Simulation summary

According to HSE06, ordered Mg$_{0.5}$Zn$_{0.375}$Cd$_{0.125}$Se in C2, no. 5 (under uniaxial strain of +3% in the [001] direction) has a volume of 26 Å³/atom.

According to PET-OMat-S (machine-learned potential), MgCuAgI4 in Aem2 has a bulk modulus of 14 GPa.

According to r²SCAN, NbNiGe in Pnma (+1% biaxial strain in the (001) plane) has a density of states within about 0.4 eV of the Fermi level of 0.583 states/eV per atom, an energy relative to the unstrained cell of 2.815 meV/atom and a mean in-plane stress, positive in tension of 3.284 GPa.

According to r²SCAN, Pu$_{4}$BiAs$_{3}$ in Pm-3m, no. 221 has a net moment of 2.5 μB/atom.

At the rVV10 level, phenanthrene (C$_{14}$H$_{10}$) (2 GPa) (remark: doubtful: the cell isn't fully relaxed; without LO-TO splitting) shows a top optical phonon of 3156 cm-1. As measured, C14H10 (P21) at ambient pressure has a highest zone-centre phonon of 3088 cm⁻¹ (295 K, Raman scattering).

At the PET-MAD-S 1.6+D3(BJ) (machine-learned potential) level, Be$_{2}$Mg$_{5}$S$_{4}$Se$_{3}$ in R3m, no. 160 (remark: without LO-TO splitting) shows a top optical phonon of 626 cm-1.

According to HSE06, CaSn2Te3 in P-3m1 (-2% biaxial strain in the (0001) plane) has a computed band gap of 1.0 eV.

At the revTPSS level, ordered Nb$_{0.5}$Ta$_{1.5}$C in C2/m, no. 12 (biaxial ε$_{∥}$ = +3%, (001) plane) shows a density of states within about 0.4 eV of the Fermi level of 0.311 states/eV per atom.

According to rev-vdW-DF2, Zr2TiWS8 in P-3m1 has a volume of 20 Å³/atom.

According to r²SCAN, TiMoTaO6 in P-31c (-1.5% uniaxial strain along [11-20]) has a largest spin moment on one atom of 2.408 μB, an energy relative to the unstrained cell of 2.283 meV/atom and a uniaxial stress, positive in tension of -4.115 GPa.

According to rev-vdW-DF2, BaAl2Ga2O7 in P63/m (at 4.5 GPa) has a hole mass (harmonic mean over directions) of 2.156 m_e.

At the PBEsol level, Ta$_{4}$Mo$_{3}$Ir in Pmmm, no. 47 shows a volume of 16 Å³/atom.